With PBE, we obtain for lead molybdenum tungsten oxide (Pb$_{2}$MoWO$_{8}$) (I$\bar{4}$, no. 82) (-2% uniaxial strain along [110]) a cell volume per atom of 15.7 Å³/atom. Calculations on potassium platinum carbide (K$_{2}$PtC$_{2}$) (P$\bar{3}$m1, no. 164) (+2% biaxial strain in the (0001) plane, other dimensions held) with PBE yield a conduction-band effective mass of 0.26 m_e. With HSE06@PBE, we obtain for Al$_{4}$As$_{3}$Sb (P3m1, no. 156) a calculated bandgap energy of 1.25 eV. Calculations on TlSe (thallium monoselenide) (P6$_{3}$/mmc, no. 194) with rSCAN yield a cell volume per atom of 33.1 Å³/atom. In experiments on TlSe (I4/mcm), the volume is 28.02 Å³/atom (diffraction). Calculations on SrAgSF (P4/nmm) with PBEsol (remark: without LO-TO splitting) yield a highest phonon wavenumber at q = 0 (without LO–TO splitting) of 311 1/cm. With PBEsol, we obtain for W$_{3}$GeSi$_{5}$ (Imm2, no. 44) (remark: doubtful) a DOS near E$_{F}$ (about ±0.2 eV) of 0.110 states/eV per atom. Calculations on gallium aluminum arsenide (GaAlAs$_{2}$) (P3m1, no. 156) (P3m1 order with 50% unlike pairs) with PBEsol yield a lattice parameter a of 4.011 Å, a unit-cell parameter c of 19.81 Å, a volumetric mass density of 4.451 g/cm³ and an average nearest-neighbor distance of 2.460 Å. Calculations on CuAlAsBr (R3m) with PBE+D3(BJ) yield a cell volume per atom of 20.8 Å³/atom. With PBEsol, we obtain for TiW$_{2}$AlCo$_{8}$ intermetallic (P3m1, no. 156) a ΔE$_{f}$ of -0.14 eV/atom. Calculations on In4TeSeS2 (P3m1, trigonal) with r2SCAN+rVV10 yield a hole effective mass m$_{h}$* harmonically averaged over directions of 0.499 m_e. With LDA, we obtain for lanthanum nickel germanide (LaNi$_{2}$Ge$_{2}$) (I4/mmm, no. 139) (+0.5% uniaxial strain along [001]) a cell volume per atom of 16.6 Å³/atom. With PBE, we obtain for Zn2TeS (P-4m2) a frequency of the lowest Γ-point optical mode (negative values denote imaginary frequencies) of 66.22 1/cm. With TPSS, we obtain for a freestanding sheet of tungsten molybdenum sulfide (WMoS$_{4}$) (+3% uniaxial strain in its plane, at right angles to a shortest lattice vector) an ionization potential (IP) of 5.83 eV. With PBE+D3, we obtain for AuSbS2 (C2/m) (at 1.5 GPa) a cell volume per atom of 20.8 Å³/atom. With PET-OMat-S (machine-learned potential), we obtain for Zr$_{5}$Hf$_{2}$CN$_{6}$ (Cm, no. 8) a Voigt–Reuss–Hill shear modulus of 139.2 GPa, a Young's modulus (Voigt–Reuss–Hill average) of 349.1 GPa, a Poisson's ratio (Voigt–Reuss–Hill average) of 0.254, a longitudinal wave velocity of the polycrystalline aggregate of 6.893 km s⁻¹, a transverse elastic wave velocity in the polycrystal of 3.960 km s⁻¹ and a Debye characteristic temperature from elastic data of 569.6 K. Calculations on cadmium mercury telluride (CdHgTe$_{2}$) (P$\bar{4}$m2, no. 115) with PET-OMat-S (machine-learned potential) yield a Voigt–Reuss–Hill shear modulus of 13.28 GPa, a Young's modulus (Voigt–Reuss–Hill average) of 35.12 GPa, an elastic stiffness constant C$_{11}$ of 55.21 GPa, an elastic stiffness constant C$_{12}$ of 16.06 GPa, an elastic stiffness constant C$_{13}$ of 27.72 GPa and an elastic stiffness constant C$_{33}$ of 42.70 GPa. Calculations on W$_{4}$Ag$_{3}$ intermetallic (Fmm2, no. 42) with r²SCAN yield a ΔE$_{f}$ of 0.44 eV/atom. Calculations on Cd$_{4}$BeSe$_{2}$Te$_{3}$ (Cm, no. 8) (+1% uniaxial strain along [001]) with PBEsol+D3(BJ) yield a calculated min. direct gap of 0.514 eV. With PBEsol, we obtain for ilmenite TiSnO$_{3}$ (remark: without LO-TO splitting) a highest phonon wavenumber at q = 0 (without LO–TO splitting) of 683 1/cm. In experiments on it, the highest zone-centre phonon is 706 cm⁻¹ (powder, 300 K, Raman). Calculations on In3GaPSb2As (Pmm2) (-1% uniaxial strain along [001]) with PBEsol yield a longest Ga–neighbour distance in the first coordination sphere of 2.617 Å and a ⟨ε$_{⊥}$⟩ of 0.351 %. Calculations on LiAgCl2 (R-3m) (-1.6% uniaxial strain along [1-100]) with optB88-vdW yield a frequency of the lowest Γ-point optical mode (negative values denote imaginary frequencies) of 77.62 1/cm. With PBE, we obtain for hafnium platinum palladium germanide (HfPtPd$_{2}$Ge$_{2}$) (P2/m, no. 10) a cell volume per atom of 16.6 Å³/atom. With PBE, we obtain for Hf$_{4}$CN$_{2}$ (I4/mmm, no. 139) (on the lattice of Nb4CN2) a calculated bandgap energy of 0.00 eV. Calculations on thenardite (sodium sulfate) (+3% biaxial strain in the (001) plane) with PBEsol (remark: doubtful) yield a hole effective mass m$_{h}$* harmonically averaged over directions of 7.002 m_e. Calculations on BN (boron nitride) (P$\bar{6}$m2, no. 187) (-0.5% uniaxial strain along [11-20]) with r²SCAN yield a calculated min. direct gap of 5.142 eV. Experimentally, BN (hexagonal (layered), P63/mmc) has a smallest direct gap of 6.42 eV (film, 300 K, photocurrent excitation spectroscopy). Calculations on hexagonal lanthanum oxide (+2% uniaxial strain along [11-20]) with HSE06@PBE yield a calculated min. direct gap of 5.791 eV. Measurements on La2O3 (C-form, Ia-3) find an optical gap of 5.6 eV (film, onset of strong absorption, UV absorption edge). Calculations on L12 Co$_{3}$Ti (Pm$\bar{3}$m, no. 221) with PBE yield a DOS near E$_{F}$ (about ±0.2 eV) of 1.124 states/eV per atom, a Fermi-surface average of v$_{F}$ of 2.378 10⁵ m/s, an electron spin polarization in an energy window around E$_{F}$ of -75.18 % and a maximum site-projected spin moment of 1.105 Bohr magnetons. With PW91, we obtain for Co$_{2}$Ge (dicobalt germanide) (Pnma, no. 62) (remark: doubtful: it includes the strain energy of another functional's geometry) a ΔE$_{f}$ of -0.06 eV/atom. With rev-vdW-DF2, we obtain for Sn$_{2}$ZnGeO$_{4}$ (Cm, no. 8) a hole effective mass m$_{h}$* harmonically averaged over directions of 2.456 m_e. With PBE, we obtain for Cd8SSeTe6 (Pmm2) (biaxial ε∥ = -0.5%, (100) plane) a longest Se–neighbour distance in the first coordination sphere of 2.712 Å and a lattice strain perpendicular to the (100) planes of 0.442 %. Calculations on SnGe$_{3}$S$_{4}$ (Pm, no. 6) (-1% uniaxial strain along [100]) with PBEsol yield a longest Ge–neighbour distance in the first coordination sphere of 3.024 Å and a ⟨ε$_{⊥}$⟩ of 0.245 %. Calculations on GdCuPb intermetallic (P6$_{3}$/mmc, no. 194) with LDA (VWN) yield a net spin moment of 2.35 μB/atom.